G0W0 and the Bethe-Salpeter equation, for the lowest exciton, which may be dark or indirect run on Ba2V2Te2O11 (P21/m), using the r²SCAN-relaxed structure finished: calculated optical band gap = 3.50 eV
HSE06 run on ordered InAs0.75P0.25 (Pmm2), Cr on the In site, Wyckoff site 1b, x = 0, y = 0.5, z = 0.02 finished: trap level Et − Ev (0/−) = 0.46 eV, trap depth Ec − Et (0/−) = 0.18 eV
r2SCAN run on SrMg4Pt2 (P42/mnm) finished: Vzz(Pt) = 14.7 ×10²¹ V/m², asymmetry parameter η of the Pt EFG tensor = 0.89
r2SCAN run on CoPt2 (Cmcm) finished: average QTAIM charge of Co = 0.68 e, average QTAIM charge of Pt = -0.34 e
r2SCAN run on Rh2Pt (P-3m1) finished: Vzz(Rh) = 0.26 ×10²¹ V/m², Vzz(Pt) = 3.31 ×10²¹ V/m², asymmetry parameter η of the Pt EFG tensor = 0.00
r2SCAN + spin-orbit coupling run on Y2BeO4 (Pnma), CB electrons finished: thermopower at 300 K for a doping level of 1e+21 cm⁻³ = -25 μV K⁻¹
G₀W₀@r2SCAN, plus r2SCAN's shift by spin-orbit coupling run on Rb3Ti3O(PO4)3(P2O7) (Pca21), on the r2SCAN structure finished: calculated Eg (direct) = 5.04 eV [experiment: band gap = 3.54 eV (orthorhombic, UV-Vis diffuse reflectance)]
r2SCAN run on HgGeF6 (R-3) finished: Vzz(Hg) = -1.28 ×10²¹ V/m², asymmetry parameter η of the Hg EFG tensor = 0.00, magnitude of CQ(Hg) = 12.0 MHz, highest pure quadrupole resonance frequency of mercury = 6.01 MHz
r2SCAN + spin-orbit coupling run on strontium dodecahydro-closo-dodecaborate (P31c), CB electrons finished: peak thermoelectric power factor per relaxation time at 300 K = 11 ×10¹⁰ W/(m K² s)
r2SCAN run on Cu2HgF4 (C2/c) finished: Vzz(Hg) = -28.5 ×10²¹ V/m², asymmetry parameter η of the Hg EFG tensor = 0.08, magnitude of CQ(Hg) = 267 MHz, highest pure quadrupole resonance frequency of mercury = 134 MHz
r2SCAN+U+rVV10 shifted to the HSE06 gap run on RbMnH2Cl8 (P-1) finished: n(589 nm) at 15° from the a axis = 1.85, RI at 589 nm (17° from the c axis) = 2.23, 589 nm refractive index along an indicatrix axis inclined at 34° to b = 2.46
r2SCAN+rVV10 run on AgAuIn2S4 (I-42m), Mössbauer signal from 197Au nuclei finished: Au quadrupole splitting = -0.79 mm/s, Vzz(Au) = -7.44 ×10²¹ V/m², asymmetry parameter η of the Au EFG tensor = 0.00
r2SCAN + spin-orbit coupling run on Ti3Fe4Zn (P4/mmm) finished: m_orb(Zn) for M ∥ c = -0.003 μB, m_orb(Zn) for M ∥ a = -0.002 μB
r2SCAN run on La4AuGeO (Cmcm) finished: Vzz(Au) = 36.5 ×10²¹ V/m², asymmetry parameter η of the Au EFG tensor = 0.01, magnitude of CQ(Au) = 482 MHz, highest pure quadrupole resonance frequency of gold = 241 MHz
r2SCAN + spin-orbit coupling run on CaCrNiP2 (I-4m2) finished: magnetocrystalline anisotropy coefficient = 0.33 MJ/m³, E_MAE = 0.17 meV per magnetic atom, anisotropy field = 3.0 T, magnetic hardness parameter κ = 2.30, upper limit of the energy product = 16 kJ/m³
r2SCAN run on TaNb14Fe (P4/mmm) finished: energy width of the spin-wave spectrum = 149 meV
r2SCAN run on Ca2FeIrO6 (C2/m), Mössbauer signal from 193Ir nuclei finished: Ir quadrupole splitting = 2.59 mm/s, Vzz(Ir) = 15.8 ×10²¹ V/m², asymmetry parameter η of the Ir EFG tensor = 0.63
r2SCAN + spin-orbit coupling run on C22H30MnN12O8 (P-1) finished: magnetocrystalline anisotropy coefficient = 0.0031 MJ/m³, E_MAE = 0.013 meV per magnetic atom
vdW-DF-cx run on CsCl-type YMg finished: second-order elastic constant C33 = 51.3 GPa
r2SCAN+rVV10 run on Ca2HgBr6 (C2/m) finished: Vzz(Hg) = 2.86 ×10²¹ V/m², asymmetry parameter η of the Hg EFG tensor = 0.28
r2SCAN run on melt-quenched amorphous In–Ga–Zn–O (14.3 at.% In, 14.3 at.% Ga, 14.3 at.% Zn and 57.1 at.% O), copper at the indium position, avg. over sites (remark: the same calculation in HSE06 failed its lab check; a learned potential made the glass) finished: trap level Et − Ev (0/−) = 0.81 eV, trap level Et − Ev (−/2−) = 2.54 eV
r2SCAN + spin-orbit coupling run on Ta5MnFe4 (P4/mmm) finished: m_orb(Mn) for M ∥ c = -0.009 μB, orbital moment μL of Mn with magnetisation parallel to [110] = -0.007 μB
r2SCAN + spin-orbit coupling run on ordered CdTe0.2Se0.8 (P3m1) (remark: The undoped crystal's own electrons and holes change the coefficient by 10 μV/K or more up to 10¹⁹ per cm³ at 600 K and up to 10¹⁹ at 900 K, and the second set's often at heavier doping and lower temperature too. Those values, of which some even have their sign reversed, hang on the gap, and on giving electrons and holes the same relaxation time. r2SCAN usually makes a gap too narrow. HSE06 gives these bands a gap of 0.58 eV) finished: intrinsic c-axis thermopower at 300 K = -494 μV K⁻¹, intrinsic c-axis thermopower at 600 K = -304 μV K⁻¹, intrinsic c-axis thermopower at 900 K = -238 μV K⁻¹
r2SCAN run on NaLiIrCl6 (P-31c) finished: Curie point temperature = 56 K, mean-field critical temperature = 74 K, Weiss temperature θW = 74 K, energy width of the spin-wave spectrum = 55 meV, magnon stiffness constant D = 223 meV Å², magnetic exchange stiffness (Aex) = 0.44 pJ/m